formula; space group; case; functional; remark; result; experimental value
tritin tetranitride; P31c; -; LDA; doubtful; hole mass (harmonic mean over directions) 1.491 m_e; -
Ba3SrZr2O8; Amm2; -; PBE; doubtful; mean electron effective mass 0.54 electron masses; -
K3RbSeTe4; Imm2; -; PBE; doubtful; mean electron effective mass 1.09 electron masses; -
ordered Ta₀.₃₇₅Nb₀.₆₂₅N; Imm2; -; LAK; -; calculated band gap 0.00 eV; -
MnSO4; Cmcm; +1.6% uniaxial strain along [010]; PBE; -; volume 12.7 Å³ per atom; unstrained MnSO4 (Cmcm): volume 12.09 Å³/atom (diffraction)
ordered Ge₀.₉Si₀.₁; I4̄m2; +2.4% shear strain between [001] and [100]; PBEsol; without LO-TO splitting; highest zone-center phonon frequency 388 cm⁻¹; -
Ga2SbBi; R3m; -; MACE-MPA-0 (machine-learned potential); -; lowest optical phonon at the zone centre (negative if imaginary) 42.30 cm⁻¹; -
CuSn2SbF8; P4mm; -; PBE; doubtful: it includes the strain energy of another functional's geometry; formation energy -1.89 eV per atom; -
zinc-blende boron nitride; -; -0.8% biaxial strain in the (001) plane; GW (G0W0@PBE); -; calculated band gap 5.97 eV; unstrained BN (zincblende, F-43m): band gap 6.4 eV (300 K)
MoNiSi; F4̄3m; -; LDA; -; "density of states within about 0.2 eV of the Fermi level 1.852 states/eV per atom; mean Fermi velocity 1.871 10⁵ m/s; largest spin moment on one atom 0.002 μB"; -
Al₂Se₂ClBr; Pmm2; -; PET-MAD-S 1.6+D3(BJ) (machine-learned potential); without LO-TO splitting; highest zone-center phonon frequency 398 cm⁻¹; -
RbGaCuAs₂; P4̄m2; at 4 GPa; LDA; -; change in volume -7.972 %; -
Sr₂IrVO₆; I4/m; +1% biaxial strain in the (110) plane; PBE; -; "energy relative to the unstrained cell 2.019 meV/atom; mean in-plane stress, positive in tension 2.887 GPa"; -
ScInO3; R3c; -; MACE-MPA-0 (machine-learned potential); -; formation energy -2.68 eV per atom; -
ScTiIr₆B; F4̄3m; -; MACE-MPA-0 (machine-learned potential); -; volume 14.2 Å³ per atom; -
rubidium hexafluorotitanate(IV); P3̄m1; -; LDA; -; volume 14.6 Å³ per atom; -
Co₃Ni₅B₄; Amm2; -; PBE; -; "lattice constant a 4.236 Å; lattice constant b 7.030 Å; lattice constant c 7.036 Å; density 8.139 g/cm³; mean distance to the nearest neighbour 2.074 Å; shortest distance from Ni to its first shell of neighbours 2.113 Å"; -
Zn₂PbGeO₆; R3; -; MACE-MPA-0 (machine-learned potential); without LO-TO splitting; highest zone-center phonon frequency 591 cm⁻¹; -
TiNbCo6; P4/mmm; -; PET-OMat-S (machine-learned potential); -; volume 11.8 Å³ per atom; -
ordered Ga₀.₇₅Al₀.₂₅Sb; Amm2; -; SevenNet-l3i5 (machine-learned potential); -; energy relative to the Pmm2 order 0.159 meV/atom; -
NiHfO₃; R3̄; on the lattice of NiTiO3; PBE; -; mean electron effective mass 1.71 electron masses; -
Lu2CdSe4; Fd-3m; +1.5% biaxial strain in the (110) plane; HSE06@PBE; -; calculated band gap 1.38 eV; -
4H-stannic selenide; -; -; RPBE+D3; -; calculated smallest direct gap 0.622 eV; SnSe2 (CdI2 type, P-3m1): smallest direct gap 1.62 eV (single crystal, 300 K, forbidden direct transitions, optical absorption edge)
TiMo₃CN₃; P3m1; -; PBE; -; formation energy -0.51 eV per atom; -